According to PET-OMat-S+D3(BJ) (machine-learned potential), Sn3S2Se4 [C2/m] (C2/m order with 33% unlike pairs) has a formation energy per atom of -0.4 eV/atom.
At the MACE-MPA-0 (machine-learned potential) level, ordered GaAs0.25Sb0.75 [Fmm2] (Amm2 order with 50% unlike pairs) shows a formation energy per atom of -0.2 eV/atom.
According to PBE+D3, Cs2Zn3N2S [P6/mmm] (remark: doubtful: it includes the strain energy of another functional's geometry) has a formation energy per atom of -0.1 eV/atom.
According to PBEsol, Hf3SiO8 [I-42m] has a formation energy per atom of -3.5 eV/atom.
According to PBE+D2, MgZnH2F2 [Cmmm] (remark: doubtful: it includes the strain energy of another functional's geometry) has a formation energy per atom of -1.5 eV/atom.
As measured, CdS (hexagonal, P63mc) has a formation enthalpy of -161.9 kJ/mol. At the PET-OMat-S (machine-learned potential) level, CdS [P63mc] shows a formation energy per atom of -0.6 eV/atom.
When CaGa2 (P63/mmc) is measured, the formation enthalpy is -116 kJ/mol (give or take 0.05, at 298 K, by liquid-gallium solution calorimetry). At the PBEsol level, CaGa2 [P6/mmm] shows a formation energy per atom of -0.5 eV/atom.
At the rev-vdW-DF2 level, a sheet of GeSb2Se2Te2 (remark: doubtful: it includes the strain energy of another functional's geometry) shows a formation energy per atom of -0.1 eV/atom.
Experiment gives NiSi (Pnma) a formation enthalpy of -20.6 kcal/mol (298 K). At the MACE-MPA-0 (machine-learned potential) level, NiSi (nickel monosilicide) [P6_3/mmc] shows a formation energy per atom of -0.4 eV/atom.
At the LDA level, ordered Hf0.25Zr0.75S2 [R-3m] (remark: doubtful: it includes the strain energy of another functional's geometry) shows a formation energy per atom of -1.5 eV/atom.
As measured, MnAs (P63/mmc) has a formation enthalpy of -14 kcal/mol (298 K). According to PET-OMat-S (machine-learned potential), α-manganese arsenide has a formation energy per atom of -0.3 eV/atom.
At the rev-vdW-DF2 level, AlB7As8 [Pmm2] shows a formation energy per atom of 0.5 eV/atom.
At the PBEsol level, Li2PdO2 [Immm] shows a formation energy per atom of -1.4 eV/atom.
According to rSCAN, Ba2SnTiO6 [Fm-3m] has a formation energy per atom of -3.0 eV/atom.
At the PBE+rVV10L level, Sc3In3AlN7 [Cm] (remark: doubtful: it includes the strain energy of another functional's geometry) shows a formation energy per atom of -0.9 eV/atom.
At the LDA level, Pt4Se5Te3 [P3m1] (remark: doubtful: it includes the strain energy of another functional's geometry) shows a formation energy per atom of -0.4 eV/atom.
According to rSCAN, WCrN [P4/nmm] (remark: doubtful: it includes the strain energy of another functional's geometry) has a formation energy per atom of -0.2 eV/atom.
According to SevenNet-0 (machine-learned potential), KEuHfNbO6 [P4_2/mmc] has a formation energy per atom of -2.9 eV/atom.
At the PBEsol level, fct CoPt (spins ferromagnetic) shows a formation energy per atom of -0.1 eV/atom.
At the PET-MAD-S 1.6 (machine-learned potential) level, ordered In0.75Al0.25P [Amm2] shows a formation energy per atom of -0.4 eV/atom.
According to LDA, B2NP [P3m1] has a formation energy per atom of -0.6 eV/atom.
At the MACE-MPA-0 (machine-learned potential) level, TiWN2 [P-6m2] shows a formation energy per atom of -0.9 eV/atom.
At the PBEsol level, TaGeSi [Pmc2_1] shows a formation energy per atom of -0.3 eV/atom.
At the PBEsol level, Zr6PtZn [Pm-3] shows a formation energy per atom of -0.4 eV/atom.
According to rev-vdW-DF2, AlBN2 [P3m1] has a formation energy per atom of -0.7 eV/atom.
At the SCAN level, LaYLu2O6 [Pm] (remark: doubtful: it includes the strain energy of another functional's geometry) shows a formation energy per atom of -3.8 eV/atom.
According to RPBE, IrCuAl6 [P-6m2] has a formation energy per atom of -0.3 eV/atom.
At the MACE-MPA-0 (machine-learned potential) level, BaAgBi [P6_3/mmc] shows a formation energy per atom of -0.7 eV/atom.
According to LAK, ordered Ni2Si0.25Ge0.75 [P-6m2] (remark: doubtful: it includes the strain energy of another functional's geometry) has a formation energy per atom of -0.2 eV/atom.
At the SCAN level, In2Sc4BN7 [Imm2] (remark: doubtful: it includes the strain energy of another functional's geometry) shows a formation energy per atom of -0.9 eV/atom.
According to LDA, Ge3Si7 [R3m] (remark: doubtful: it includes the strain energy of another functional's geometry) has a formation energy per atom of 0.0 eV/atom.
According to PBE, Cs4Ni6AuPb2 [R-3m] has a formation energy per atom of 0.3 eV/atom.